* RuCo₂IrSi₈ (Cmmm): MACE-MPA-0 (machine-learned potential) (remark: doubtful: the cell and its end members may not have kept one structure) energy of mixing from RuCo3Si8 and RuIr3Si8 in the Cmmm structure -2.348 meV/atom
* CdZnSSe (P3m1), neutral point defect Cdᵢ, under +1% of biaxial strain in the (0001) plane (on the ordered crystal's own axes), 36-atom cell, from the pure elements: DFT-PBE formation energy 2.27 eV
* MoReS4 (Cm), sheet, 1 layer: PBE+D3(BJ) mean distance to the nearest neighbour 2.391 Å, height between the outermost atoms 3.304 Å, lattice constant a 3.102 Å, lattice constant b 5.493 Å
* NaYS2 (R-3m): PET-OMAD-S (machine-learned potential) formation energy -1.90 eV/atom
* Sb8Se6Te3S3, sheet: DFT-PBE mean electron effective mass 0.28 m_e
* Na3LiTa2Nb2O12 (Cm): SevenNet-0+D3(BJ) (machine-learned potential) highest zone-centre vibration of the computed cell 896.1 cm⁻¹, energy of mixing from Li2TaNbO6 and Na2TaNbO6 in the Amm2 structure 0.298 meV/atom
* W₂SSe₃ (P3m1), neutral point defect V_S, 24-atom cell, from the pure elements: PET-MAD-S 1.6+D3(BJ) (machine-learned potential) formation energy 4.17 eV
* antifluorite Ir₂P: DFT-PBE density of states within about 0.2 eV of the Fermi level 0.306 states/eV per atom, mean Fermi velocity 9.747 10⁵ m/s
* 2H-GaP, neutral point defect V_P, 36-atom cell: DFT-PBEsol mean outward shift of the defect site's first shell of neighbours -0.181 Å, largest shift of a host atom 0.320 Å
* TiCu2, (001) film, about 9 Å thick (on the ordered crystal's own axes), with Co for the outermost Cu: optB88-vdW net magnetic moment 0.14 μB/atom
* Co₂ZrSi₂(100) (I4/mmm), 7.4 Å film: DFT (LDA) density of states within about 0.2 eV of the Fermi level 1.008 states/eV per atom
* CoNiSi₄(110) (I4₁/amd), 7.6 Å film: DFT (LDA) work function 5.18 eV
* IrCoAl₂, (110)-oriented film, about 8 Å thick, with Ag for the outermost Al: DFT (LDA) net magnetic moment 0.19 μB/atom
* Bi₂Sb₆Se₅STe₆ (Pm): MACE-MPA-0+D3(BJ) (machine-learned potential) bulk modulus 36 GPa
* Cd4SSe3 (Pmm2): PET-OMat-S+D3(BJ) (machine-learned potential) formation energy -0.58 eV/atom
* Heusler LuCu₂In(110), 9.3 Å film: DFT-PBE work function 3.88 eV
* Zn₃CdS₄ (P4̄3m): Stillinger-Weber (force field) elastic Debye temperature 347.4 K
* In₅Ga₃P₃Sb₅ (Pm): r2SCAN+D4 calculated band gap 0.00 eV
* 2H-AlP, point defect Sb_P, 1 in 18: GLLB-SC calculated widest gap near the Fermi level 3.016 eV, calculated gap between filled and empty levels 3.016 eV; vs experiment: undoped AlP (F-43m): band gap = 2.45 eV (300 K, indirect absorption edge)
* ScInN₂ (P2/m), neutral point defect V_In (site 1 of 2), 24-atom cell: DFT-PBEsol net spin moment of the cell 1.046 μB, largest spin moment on one atom 0.189 μB
* Bi₂Te₃, point defect Zn_Bi in a sheet, 25% Zn: DFT-PBEsol calculated widest gap near the Fermi level 1.095 eV, calculated gap between filled and empty levels 0.000 eV
* In3AlP2As2 (Pmm2), Hg substituting for In (site 1 of 2), 8.33% Hg: DFT-r2SCAN calculated widest gap near the Fermi level 0.914 eV, calculated gap between filled and empty levels 0.000 eV
* rock-salt HfC (Fm-3m), (110) surface, 9.9 Å film: DFT-PBE work function 3.52 eV; vs experiment: HfC (Fm-3m): work function = 3.3 eV (approximate value)
* CrOCl, sheet: PBEsol+U largest spin moment on one atom 2.635 μB